Calculated properties

HSE predicts that BaLaAuO4 (space group I4mm) (remark: doubtful) has a theoretical direct gap E_g,dir of 1.029 eV.

HSE gives trigonal silver fulminate (AgNCO) (at 12 GPa) a theoretical direct gap E_g,dir of 4.280 eV.

DFT-LDA predicts that Ga2Se2Te (space group I41md) (+3% biaxial strain in the (100) plane) has a theoretical direct gap E_g,dir of 1.395 eV.

LDA (VWN) predicts that ordered Hg0.5Mg0.5Se (space group Pmc21) (+3.6% biaxial strain in the (001) plane) has a theoretical direct gap E_g,dir of 0.351 eV.

AM05 predicts that MgAl2TiO6 (space group R3) (-3.6% uniaxial strain along [0001], other dimensions held) has a theoretical direct gap E_g,dir of 3.480 eV.

HSE gives RbAg2AuS2 (space group C2/m) (+0.8% biaxial strain in the (010) plane) a theoretical direct gap E_g,dir of 2.970 eV.

RS-DDH predicts that Rb2ZrBr6 (space group Fm-3m) (on the lattice of Rb2ZrCl6) has a theoretical direct gap E_g,dir of 4.468 eV.

DSH gives ordered In0.8Ga0.2P0.8As0.2 (space group I-4m2) (at 0.5 GPa) a theoretical direct gap E_g,dir of 1.361 eV.

HLE17 gives HfGeN2O (space group I4mm) a theoretical direct gap E_g,dir of 1.079 eV.

PBEsol+D3(BJ) predicts that ordered AlP0.75As0.25 (space group R3m) (-1.5% biaxial strain in the (0001) plane, other dimensions held) has a theoretical direct gap E_g,dir of 2.080 eV.

LDA (VWN) gives RbCdAs (space group P4/nmm) (on the lattice of KCdAs) (remark: doubtful: the gap is so narrow that the bands may be crossed or inverted) a theoretical direct gap E_g,dir of 0.207 eV.

HSE predicts that GeBi4Te7 (space group P-3m1) (-2.4% uniaxial strain along [11-20], other dimensions held) has a theoretical direct gap E_g,dir of 0.860 eV. In experiments on unstrained GeBi4Te7 (P-3m1), the band gap is 0.22 eV (0 K, intrinsic conductivity against temperature).

GW (G0W0@PBEsol) gives YSc2InN4 (space group I4/mmm) (+2% uniaxial strain along [110], other dimensions held) a theoretical direct gap E_g,dir of 1.636 eV.

SCAN0 predicts that Li2SiS3 (space group Cmc21) has a theoretical direct gap E_g,dir of 5.350 eV.

HSE predicts that K2Mg2Si2O7 (space group P-31m) (at 1.5 GPa) has a theoretical direct gap E_g,dir of 7.162 eV.

HSE predicts that ordered BaZr0.5Ti0.5N2 (space group P4mm) has a theoretical direct gap E_g,dir of 1.953 eV.

HSE gives HgCd3Se4 (space group P-43m) a theoretical direct gap E_g,dir of 1.022 eV.

HSE predicts that Ag3SbTe4 (space group I-42m) (remark: doubtful) has a theoretical direct gap E_g,dir of 0.299 eV.

HSE gives Mg5ZnS2Te4 (space group P3m1) a theoretical direct gap E_g,dir of 2.505 eV and a hole effective mass (harmonic mean over directions) of 0.484 m_0.

HSE predicts that Si2S3O (space group C2) (+3% biaxial strain in the (010) plane) has a theoretical direct gap E_g,dir of 4.464 eV, a strain-induced change in total energy of 9.873 meV/atom and an average in-plane stress (tensile positive) of 2.425 GPa.

rVV10 predicts that delafossite AgAlO2 (space group R-3m) (+1.6% biaxial strain in the (0001) plane, other dimensions held) has a theoretical direct gap E_g,dir of 2.816 eV.

HSE gives Mg4Zn3O7 (space group I4/mmm) (-3% biaxial strain in the (001) plane) a theoretical direct gap E_g,dir of 4.632 eV.

DFT-LDA gives ordered Sn0.1Si0.3Ge0.6 (space group Cm) (remark: doubtful: the gap is so narrow that the bands may be crossed or inverted) a theoretical direct gap E_g,dir of 0.319 eV.

HSE gives Ba3SiO (space group Imma) a theoretical direct gap E_g,dir of 0.382 eV.